First-principles data

With r2SCAN, we obtain for Al3AsSb2 (I-4m2, No. 119) an a-axis length of 4.254 Å and a c lattice constant of 18.01 Å.
Calculations on a Cd dopant on an In site (CdIn) in Hf6PdIn2 (P-62m, No. 189) (1 out of 6) with r2SCAN yield an a-axis length of 8.097 Å, a c lattice constant of 3.377 Å, a mean distance between the dopant and its 11 nearest neighbours of 3.079 Å and a ΔV_atom/V_atom of -0.137 %.
With r²SCAN+D3(BJ), we obtain for HfZrNb2S8 (C2/m, No. 12) an a-axis length of 24.22 Å, a unit-cell edge length b of 3.515 Å and a c lattice constant of 6.089 Å.
Calculations on In substituting for Ga in Ga2Al4P3Sb3 (P-4m2) (25% In) with r2SCAN yield an a-axis length of 4.133 Å, a c lattice constant of 17.56 Å, a mean distance between the dopant and its 4 nearest neighbours of 2.657 Å and a ΔV_atom/V_atom of 1.834 %.
Calculations on a Bi dopant on a Se site (BiSe) (next to 5 Cd and 1 Mg) in MgCd2Se3 (C2/m, No. 12) (1 out of 18) with r2SCAN yield an a-axis length of 13.32 Å, a unit-cell edge length b of 3.975 Å, a c lattice constant of 11.34 Å, a mean distance between the dopant and its 6 nearest neighbours of 2.967 Å and a ΔV_atom/V_atom of 2.090 %.
Calculations on Zn substituting for Ga in Zr4GaAl (P4/mcc) (1 in 4) with r2SCAN yield an a-axis length of 6.768 Å, a c lattice constant of 5.414 Å, a mean distance between the dopant and its 10 nearest neighbours of 2.853 Å and a ΔV_atom/V_atom of -0.093 %.
With r2SCAN, we obtain for a Ge dopant on an Al site (GeAl) in LiCuAl2Se4 (I-42m, No. 121) (1 out of 8) an a-axis length of 5.550 Å, a c lattice constant of 11.61 Å, a mean distance between the dopant and its 4 nearest neighbours of 2.545 Å and a ΔV_atom/V_atom of 1.202 %.
With PBEsol, we obtain for a Ni dopant on a Sn site (NiSn) (10-fold site) in Pt2Sn3 (P63/mmc, No. 194) (Ni doping level: 16.7%) an a-axis length of 4.199 Å, a c lattice constant of 13.24 Å, a mean distance between the dopant and its 10 nearest neighbours of 2.905 Å and a ΔV_atom/V_atom of -5.325 %.
With r²SCAN+D3(BJ), we obtain for NbSn2S3Se3 (P3m1, No. 156) an a-axis length of 7.277 Å and a c lattice constant of 18.16 Å.
Calculations on a Cl dopant on a F site (ClF) (site 2 of 3) in SbAuF6 (P-1, No. 2) (1 out of 24) with PBEsol (remark: doubtful) yield an a-axis length of 5.481 Å, a unit-cell edge length b of 5.772 Å and a c lattice constant of 5.996 Å.
Calculations on Tl2CdTiO4 (I-4, No. 82) with HSE06 yield an a-axis length of 5.719 Å, a c lattice constant of 9.174 Å, a density of 7.007 g/cm^3, an average nearest-neighbor distance of 2.101 Å and an average distance between Tl and its 4 nearest neighbours of 2.763 Å.
With r²SCAN+D3(BJ), we obtain for AlPSe3 (C2/m, No. 12) an a-axis length of 17.02 Å, a unit-cell edge length b of 3.460 Å and a c lattice constant of 10.04 Å.
Calculations on W2V2S5Se3 (P3m1, No. 156) with r²SCAN+D3(BJ) yield an a-axis length of 3.220 Å and a c lattice constant of 24.95 Å.
With PBEsol, we obtain for Ni substituting for Co (site 3 of 3) in Ti2Co3Sn2 (R3m) (1 in 12) an a-axis length of 4.198 Å, a c lattice constant of 20.36 Å, a mean distance between the dopant and its 14 nearest neighbours of 2.747 Å and a ΔV_atom/V_atom of 0.262 %.
Calculations on Ge substituting for C in Si2C (I41/amd) (1 in 10) with r2SCAN yield an a-axis length of 3.374 Å, a c lattice constant of 14.52 Å, a mean distance between the dopant and its 4 nearest neighbours of 2.315 Å and a ΔV_atom/V_atom of 5.209 %.
With HSE06, we obtain for V substituting for Si (site 2 of 2) in SiO2 (Ibam) (1 in 12) an a-axis length of 5.102 Å, a unit-cell edge length b of 10.91 Å, a c lattice constant of 9.030 Å, a mean distance between the dopant and its 4 nearest neighbours of 1.763 Å and a ΔV_atom/V_atom of 2.622 %.
Calculations on a Ti dopant on a Hf site (TiHf) in YHfB4 (P-3m1, No. 164) (1 out of 9) with r2SCAN yield an a-axis length of 3.193 Å, a c lattice constant of 7.369 Å, a mean distance between the dopant and its 12 nearest neighbours of 2.484 Å and a ΔV_atom/V_atom of -0.680 %.
When AgCNS (Pnnm) is measured, a = 7.043, b = 11.219, c = 4.083 Å (diffraction, on the paper's own axes). Calculations on AgCNS (Pnnm, No. 58) with HSE06 yield an a-axis length of 7.202 Å, a unit-cell edge length b of 11.48 Å and a c lattice constant of 4.271 Å.
With PBEsol, we obtain for RhCo2 (Fd-3m, No. 227) an a-axis length of 6.559 Å.
With PBEsol, we obtain for Eu substituting for Al (site 2 of 3) in Ga5Al3N8 (R3m) (11.1% Eu) an a-axis length of 3.179 Å, a c lattice constant of 62.13 Å, a mean distance between the dopant and its 4 nearest neighbours of 2.236 Å and a ΔV_atom/V_atom of 2.595 %.
With r2SCAN, we obtain for Au substituting for Ag (next to 6 Ag and 6 Al) in NiAg2Al5 (R3m) (1 in 8) an a-axis length of 2.862 Å, a c lattice constant of 52.25 Å, a mean distance between the dopant and its 12 nearest neighbours of 2.821 Å and a ΔV_atom/V_atom of 0.029 %.
Calculations on a P dopant on an O site (PO) in rhombohedral perovskite lanthanum gallate (P doping level: 4.17%) with r2SCAN yield an a-axis length of 5.607 Å, a c lattice constant of 13.43 Å, a mean distance between the dopant and its 2 nearest neighbours of 2.227 Å and a ΔV_atom/V_atom of 3.861 %.
Calculations on a Ca dopant on a Sn site (CaSn) in A15 niobium-tin (Pm-3n, No. 223) (1 out of 8) with r2SCAN yield an a-axis length of 5.320 Å, a mean distance between the dopant and its 12 nearest neighbours of 3.044 Å and a ΔV_atom/V_atom of 0.859 %.
With r2SCAN, we obtain for Sc2TiB6 (P6/mmm, No. 191) an a-axis length of 5.375 Å, a c lattice constant of 3.419 Å, a density of 3.934 g/cm^3, an average nearest-neighbor distance of 2.002 Å and a minimum interatomic distance of 1.765 Å.
With PBEsol, we obtain for a (11-20)-oriented film of In4NP3 (around 10 Å in thickness) an a-axis length of 6.930 Å, a unit-cell edge length b of 13.14 Å, an average nearest-neighbor distance of 2.366 Å and a thickness t measured between outermost atomic centres of 8.822 Å.
With PBEsol, we obtain for LaBiO2Te (Fmm2, No. 42) an a-axis length of 5.710 Å, a unit-cell edge length b of 5.711 Å, a c lattice constant of 12.66 Å, a density of 8.167 g/cm^3, an average nearest-neighbor distance of 2.565 Å and an average distance between Bi and its 4 nearest neighbours of 2.332 Å.
With r2SCAN, we obtain for a Te dopant on a Se site (TeSe) in perovskite copper selenite (Pnma, No. 62) (Te doping level: 25%) an a-axis length of 6.059 Å, a unit-cell edge length b of 7.246 Å, a c lattice constant of 5.452 Å, a mean distance between the dopant and its 3 nearest neighbours of 1.897 Å and a ΔV_atom/V_atom of 2.129 %.
Calculations on a (100)-oriented film of CsK2Au2 (~10 Å thick, indexed on the ordered crystal's axes) with PBEsol yield an a-axis length of 9.812 Å, a unit-cell edge length b of 15.36 Å, an average nearest-neighbor distance of 3.107 Å and a thickness t measured between outermost atomic centres of 8.424 Å.
With r2SCAN, we obtain for a Pd dopant on a Cu site (PdCu) (site 3 of 3) in Sr2Cu4Ga3Sn (P-4m2, No. 115) (Pd doping level: 12.5%) an a-axis length of 4.343 Å, a c lattice constant of 10.43 Å, a mean distance between the dopant and its 5 nearest neighbours of 2.646 Å and a ΔV_atom/V_atom of 0.598 %.
Calculations on an As dopant on a N site (AsN) (site 2 of 2) in AuAgC4N4 (P2/c, No. 13) (1 out of 16) with r2SCAN yield an a-axis length of 5.750 Å, a unit-cell edge length b of 5.582 Å, a c lattice constant of 13.39 Å, a mean dopant–nearest-neighbour distance of 1.662 Å and a ΔV_atom/V_atom of 3.401 %.
With r2SCAN, we obtain for In6GaAs7 (I-4m2, No. 119) an a-axis length of 4.275 Å and a c lattice constant of 42.35 Å.
Calculations on an As dopant on a Se site (AsSe) (site 1 of 4) in In3Ga3S2Se4 (P3m1, No. 156) (1 out of 12) with r²SCAN+D3(BJ) yield an a-axis length of 3.835 Å, a c lattice constant of 24.20 Å, a mean distance between the dopant and its 3 nearest neighbours of 2.563 Å and a ΔV_atom/V_atom of -0.753 %.